We ran PBE+D3(BJ) on ZnCuS₂ (P4̄m2, No. 115) and found that its cell volume per atom is 18.3 A^3/atom.
We ran PET-MAD-S 1.6 (machine-learned potential) on Ti8C5 (R-3m) (+3% biaxial strain in the (0001) plane) and found that its cell volume per atom is 13.0 A^3/atom.
When ordered CoGe₀.₅Si₀.₅ (P2₁, No. 4) (-1% biaxial strain in the (001) plane) is calculated with DFT (PBEsol), the cell volume per atom is 11.2 A^3/atom.
We ran GFN1-xTB (tight binding) on Bi₃Se₄Br (C2/m, No. 12) and found that its cell volume per atom is 25.1 A^3/atom.
When Pd₂LaSi₂ (I4/mmm, No. 139) is calculated with DFT (PBE), the cell volume per atom is 18.5 A^3/atom.
When Ga₃Ir (P4₂/mnm, No. 136) is calculated with PET-OMat-S (machine-learned potential), the cell volume per atom is 18.5 A^3/atom.
We ran PET-MAD-S 1.6+D3(BJ) (machine-learned potential) on B1 AgBr and found that its cell volume per atom is 23.7 A^3/atom. Measurements on it find a volume of 24.07 Å³/atom (diffraction).
When Heusler InMnNi₂ is calculated with CHGNet 0.3.0 (machine-learned potential), the cell volume per atom is 13.9 A^3/atom. Experimentally, it has a volume of 13.96 Å³/atom (diffraction).
When AlAg (P3̄m1, No. 164) is calculated with PET-OMAD-S (machine-learned potential), the cell volume per atom is 16.3 A^3/atom. In experiments on AlAg (R-3m), the volume is 17.18 Å³/atom (diffraction).
When AlB₅P₆ (P6̄2m, No. 189) (at 2 GPa) is calculated with PBE+D3(BJ), the cell volume per atom is 15.4 A^3/atom.
We ran DFT (PBEsol) on MgNaHBr₂ (Pmmm, No. 47) and found that its cell volume per atom is 20.8 A^3/atom.
When MoZrN₂ (P3m1, No. 156) is calculated with DFT (PBEsol), the cell volume per atom is 10.9 A^3/atom.
When ordered In₀.₅Ga₀.₅As (P3m1, No. 156) (+1.5% biaxial strain in the (11-20) plane) is calculated with r2SCAN meta-GGA, the cell volume per atom is 26.1 A^3/atom.
We ran rev-vdW-DF2 on GaB₇N₈ (Imm2, No. 44) and found that its cell volume per atom is 9.8 A^3/atom.
When ordered ZnSe₀.₅Te₀.₅ (Pmn2₁, No. 31) (Pm order with 50% unlike pairs) is calculated with PET-OMat-S (machine-learned potential), the cell volume per atom is 26.5 A^3/atom.
We ran DFT (PBEsol) on Bi₂PbMg (P4/mmm, No. 123) (-2.4% biaxial strain in the (001) plane) and found that its cell volume per atom is 27.6 A^3/atom.
When CdNiCs₆O₂ (P6̄m2, No. 187) (-1% biaxial strain in the (10-10) plane) is calculated with MACE-MPA-0 (machine-learned potential), the cell volume per atom is 48.5 A^3/atom.
We ran MACE-MPA-0 (machine-learned potential) on ZnPbH₄ (P4/mmm, No. 123) (remark: doubtful: it relaxed to a cell whose proportions differ from the given one's by over 8%) and found that its cell volume per atom is 11.1 A^3/atom.
We ran MACE-MPA-0 (machine-learned potential) on BiYCaBaO₆ (F4̄3m, No. 216) and found that its cell volume per atom is 16.1 A^3/atom.
When ZrSe₂ (P3̄m1, No. 164) is calculated with MACE-MPA-0+D3(BJ) (machine-learned potential), the cell volume per atom is 24.6 A^3/atom.
When NiSc (Pm-3m) (-1.5% biaxial strain in the (001) plane) is calculated with DFT-LDA, the cell volume per atom is 14.4 A^3/atom. Experiment gives unstrained NiSc (Pm-3m) a volume of 15.94 Å³/atom (diffraction).
When ordered FeGa₁.₅Al₁.₅ (P2/m, No. 10) (+1.5% biaxial strain in the (001) plane) is calculated with DFT (PBE), the cell volume per atom is 16.3 A^3/atom.
When Si₂CGe (P6₃mc, No. 186) is calculated with PET-OMat-S (machine-learned potential), the cell volume per atom is 15.3 A^3/atom.
We ran MACE-MPA-0 (machine-learned potential) on spinel CdGa2O4 (Fd-3m) (-0.5% biaxial strain in the (001) plane) and found that its cell volume per atom is 11.8 A^3/atom.